crystal & space group & case & theory & remark & result & experiment \\
\hline
fresnoite-type VBa2Si2O8 & - & - & r²SCAN+U & - & bipolar splitting 0.00 eV & - \\
CuSm2S & Cmcm & - & r²SCAN+rVV10 & 4f moments left out & magnetic moment 0.00 μB per atom & - \\
Ti2CuO5 & C2/c & - & r²SCAN+U & - & formation energy -2.62 eV per atom & - \\
As2Se5 & Fdd2 & - & DFT-r2SCAN & - & magnetic moment 0.00 μB per atom & - \\
MgNa2GeTe4 & I-42m & - & DFT-r2SCAN & - & computed band gap 0.57 eV & - \\
montroydite (HgO) & Pnma & - & DFT-r2SCAN & - & volume 16.7 Å³ per atom & volume = 16.07 Å³/atom (diffraction) \\
ordered Cd0.5Zn0.5Te & P-4m2 & - & HSE06+D3 & - & volume 30.4 Å³ per atom & - \\
ErZnAsO & P4/nmm & (101) surface & DFT-r2SCAN & - & surface energy 0.98 J/m² & - \\
Al & - & - & DFT-r2SCAN & - & volume 15.9 Å³ per atom & volume = 16.60 Å³/atom (diffraction) \\
C11H15BF2 & P-1 & (120) surface & r²SCAN+rVV10 & - & surface energy 0.16 J/m² & - \\
Ir3Mn & P63/mmc & - & DFT-r2SCAN & - & formation energy -0.20 eV per atom & - \\
Sr4PbO6 & R-3c & (11-20) surface & DFT-r2SCAN & - & ionization energy 4.31 eV & - \\